CsK (Pm-3m), -3% biaxial strain in the (001) plane, other dimensions held by PET-OMat-S (machine-learned potential) → lowest zone-center optical phonon frequency (negative if imaginary) 62.32 cm-1
HfMoO5 (Pm) by PBEsol → lowest zone-center optical phonon frequency (negative if imaginary) -241.3 cm-1
SnMo$_{3}$Te$_{8}$ (Pm, no. 6) by rVV10 → mass per unit volume 7.070 g/cm3, average distance from each atom to its closest neighbor 2.826 Å, lattice parameter along the a axis 6.443 Å, cell parameter along the b axis 3.617 Å, lattice parameter c 14.39 Å, β angle of the conventional unit cell 91.04 °
Y2MnNiPb2 (P-4m2) by PBEsol → calculated band gap 0.00 eV
Li$_{8}$GeO$_{6}$ (P6$_{3}$cm, no. 185), +1% uniaxial strain along [1-100] by PET-OMat-S (machine-learned potential) → total energy per atom referenced to zero strain 0.348 meV/atom, uniaxial normal stress (compression negative) 1.156 GPa
Sn3CdO4 (P4mm), on the lattice of Sn3ZnO4 by HSE06 → calculated smallest direct gap 1.824 eV
BaCaCr$_{2}$O$_{6}$ (P4/mmm, no. 123), -3% biaxial strain in the (001) plane by PBEsol (remark: not the ground state) → strain perpendicular to the (001) plane 3.687 %
Li$_{3}$ScF$_{2}$Cl$_{4}$ (I4/mmm, no. 139) by PET-MAD-S 1.6 (machine-learned potential) → c$_{11}$ 47.44 GPa, c$_{12}$ 6.34 GPa, c$_{13}$ 11.97 GPa, c$_{33}$ 115.1 GPa, c$_{44}$ -17.87 GPa
Sr$_{3}$ZrHf$_{2}$O$_{9}$ (P4/mmm, no. 123) by MACE-MPA-0 (machine-learned potential) → atomic volume 14.4 Å^3/atom
Co$_{2}$AsI, freestanding sheet by LDA → density of states within about 0.2 eV of the Fermi energy 0.965 states/eV per atom
trimolybdenum phosphide (I$\bar{4}$2m, no. 121), -2.25% uniaxial strain along [001] by PBEsol → calculated band gap 0.00 eV; vs experiment: unstrained Mo3P (I-42m): band gap 0 eV (a metal, no gap)
HfPtSe$_{4}$ (C2/m, no. 12) by r2SCAN+rVV10 → formation enthalpy -0.91 eV atom⁻¹
HZO (Cmmm, no. 65), +3% uniaxial strain along [100], other dimensions held by PBEsol → calculated smallest direct gap 3.461 eV
hcp Mg (P63/mmc), -2.4% biaxial strain in the (11-20) plane by EAM (force field) → atomic volume 22.1 Å^3/atom; vs experiment: unstrained Mg (P63/mmc): volume 23.24 Å³/atom (diffraction)
In$_{4}$GaAlP$_{6}$ (P3m1, no. 156) by PET-MAD-S 1.6 (machine-learned potential) (remark: without LO-TO splitting) → highest phonon wavenumber at q = 0 (without LO–TO splitting) 442 cm-1
Pt$_{2}$SSe$_{3}$ (P3m1, no. 156) by optB88-vdW → density of states within about 0.2 eV of the Fermi energy 0.194 states/eV per atom
Ti$_{4}$MoAl$_{3}$ (Cm, no. 8) by PBE (remark: doubtful: it includes the strain energy of another functional's geometry) → formation enthalpy -0.25 eV atom⁻¹
InAlN$_{2}$ (P3m1, no. 156) by PBE (remark: without LO-TO splitting) → highest phonon wavenumber at q = 0 (without LO–TO splitting) 691 cm-1
BeSc$_{2}$P$_{2}$Te (P$\bar{6}$m2, no. 187), on the lattice of BeSc2P2Se by PBE (remark: without LO-TO splitting) → highest phonon wavenumber at q = 0 (without LO–TO splitting) 953 cm-1
Tb$_{3}$Co$_{9}$Ga$_{4}$ (Pm$\bar{3}$m, no. 221) by PBE → lattice parameter along the a axis 6.133 Å
In$_{4}$C$_{2}$Sn (R3m, no. 160), +1.5% biaxial strain in the (0001) plane by rev-vdW-DF2 → density of states within about 0.2 eV of the Fermi energy 0.329 states/eV per atom, total energy per atom referenced to zero strain 3.159 meV/atom, avg. in-plane stress (+ = tension) 1.531 GPa
GaScO$_{3}$ (R3m, no. 160) by RPBE → hole eff. mass (directional harmonic avg.) 0.634 m_0
low quartz (silica) by WC → lowest zone-center optical phonon frequency (negative if imaginary) 125.0 cm-1
HfZrGe2O8 (Cm), on the lattice of HfZrTi2O8 by PBEsol → lowest zone-center optical phonon frequency (negative if imaginary) 104.0 cm-1, average electronic part of the relative permittivity 4.193, orientationally averaged refractive index in the long-wavelength limit 2.048